Simulation summary

With rigid-ion Morse (force field), we obtain for ZrTiO4 [I-4m2] (+0.5% uniaxial strain along [110]) (remark: without LO-TO splitting) a top zone-centre optical mode of 935 cm^-1. Experiment gives unstrained ZrTiO4 (zirconium titanate, Zr/Ti disordered, Pbcn) a highest zone-centre phonon of 790 cm⁻¹ (powder, Raman spectroscopy).

With LDA, we obtain for CdZnTe2 [P3m1] (-1.5% biaxial strain in the (0001) plane) (remark: without LO-TO splitting) a top zone-centre optical mode of 184 cm^-1.

Calculations on an ultrathin sheet of WReO6 (+2.4% biaxial strain in its plane) with PBE (remark: without LO-TO splitting) yield a top zone-centre optical mode of 1034 cm^-1.

With PBE+D3(BJ), we obtain for HfTe2 [P-3m1, #164] (-3% uniaxial strain along [1-100]) (remark: without LO-TO splitting) a top zone-centre optical mode of 188 cm^-1.

Calculations on Pb2HfTiO6 [Amm2] with PBEsol (remark: without LO-TO splitting) yield a top zone-centre optical mode of 728 cm^-1.

With PET-MAD-S 1.6 (machine-learned potential), we obtain for Zr3Nb3Ga2 [Pmm2, #25] (remark: without LO-TO splitting) a top zone-centre optical mode of 214 cm^-1.

With SevenNet-0+D3(BJ) (machine-learned potential), we obtain for Cu2ScAlO4 [C2/m, #12] (remark: without LO-TO splitting) a top zone-centre optical mode of 704 cm^-1.

Calculations on TiW [Cmmm, #65] (+1% biaxial strain in the (001) plane) with EAM (force field) (remark: without LO-TO splitting) yield a top zone-centre optical mode of 284 cm^-1.

Calculations on an ultrathin sheet of WAsBr (+0.5% biaxial strain in its plane) with PET-OMAD-S (machine-learned potential) (remark: without LO-TO splitting) yield a top zone-centre optical mode of 257 cm^-1.

With PET-OMat-S (machine-learned potential), we obtain for Zr3Sn [Fm-3m] (on the lattice of Ti3Sn) (remark: without LO-TO splitting) a top zone-centre optical mode of 239 cm^-1.

Calculations on Y2Sc2AlN5 [C2/m, #12] with PET-OMAD-S (machine-learned potential) (remark: without LO-TO splitting) yield a top zone-centre optical mode of 666 cm^-1.

Calculations on Li2Pd [P6/mmm] with PBE (remark: without LO-TO splitting) yield a top zone-centre optical mode of 475 cm^-1.

Calculations on TaP [I41md, #109] with PBEsol (remark: without LO-TO splitting) yield a top zone-centre optical mode of 410 cm^-1. Experimentally, it has a highest zone-centre phonon of 411 cm⁻¹ (single crystal, Raman at room temperature).

With PET-OMat-S (machine-learned potential), we obtain for PtCuAl [F-43m, #216] (remark: without LO-TO splitting) a top zone-centre optical mode of 257 cm^-1.

With SevenNet-0 (machine-learned potential), we obtain for BaCaF2Cl2 [P4mm] (remark: without LO-TO splitting) a top zone-centre optical mode of 290 cm^-1.

Calculations on cubic Laves phase LaAl2 (at 6 GPa) with PET-OMAD-S (machine-learned potential) (remark: without LO-TO splitting) yield a top zone-centre optical mode of 362 cm^-1.